DFT results

LaPb3 in No. 221 by PBE+D3(BJ) → volume 29.7 Å^3/atom [experimental value: volume = 29.52 Å³/atom (diffraction)]
fcc Ag, (001) biaxial strain, ε = -3% by PBEsol → volume 16.4 Å^3/atom [experimental value: unstrained Ag (Fm-3m): volume = 16.87 Å³/atom (diffraction)]
TlYTe2 in R-3m by PBEsol → volume 32.9 Å^3/atom
marcasite-type FeSe2, uniaxially strained by -2% along [001] by LDA → volume 15.4 Å^3/atom [experimental value: unstrained FeSe2 (Pnnm): volume = 16.58 Å³/atom (diffraction)]
KTaO3 in No. 221, (001) biaxial strain, ε = -0.75% by rev-vdW-DF2 → volume 12.5 Å^3/atom [experimental value: unstrained KTaO3 (Pm-3m): volume = 12.69 Å³/atom (298 K, diffraction)]
AgIn in P3m1 by PBE → volume 22.0 Å^3/atom
hexagonal close-packed Zn by r2SCAN (remark: doubtful: the k-mesh, or the interpolation on it, may be too coarse) → volume 14.2 Å^3/atom [experimental value: volume = 15.21 Å³/atom (diffraction)]
ordered Sn0.25Si0.75 in No. 115 by TPSS → volume 23.7 Å^3/atom
Cr3Si-type Nb3Sb, uniaxially strained by -2.4% along [001] by PBE → volume 18.5 Å^3/atom [experimental value: unstrained Nb3Sb (Pm-3n): volume = 18.19 Å³/atom (diffraction)]
zinc-blende AlAs in F-43m by PET-OMat-S (machine-learned potential) → volume 23.6 Å^3/atom [experimental value: volume = 22.67 Å³/atom (diffraction)]
LiBO2 in No. 122 by PBEsol → volume 7.2 Å^3/atom [experimental value: LiBO2 (P21/c): volume = 9.26 Å³/atom (diffraction)]
RbO3Br in No. 160, (0001) biaxial strain, ε = -0.5% by PBEsol → volume 17.6 Å^3/atom
face-centered cubic Pt by PBE → volume 15.6 Å^3/atom [experimental value: volume = 15.08 Å³/atom (diffraction)]
RuNi in No. 123 by PBEsol → volume 11.9 Å^3/atom
rock-salt LaP in Fm-3m by r2SCAN → volume 28.0 Å^3/atom [experimental value: volume = 27.34 Å³/atom (diffraction)]
hcp Y by MEAM (force field) → volume 33.2 Å^3/atom [experimental value: volume = 33.01 Å³/atom (diffraction)]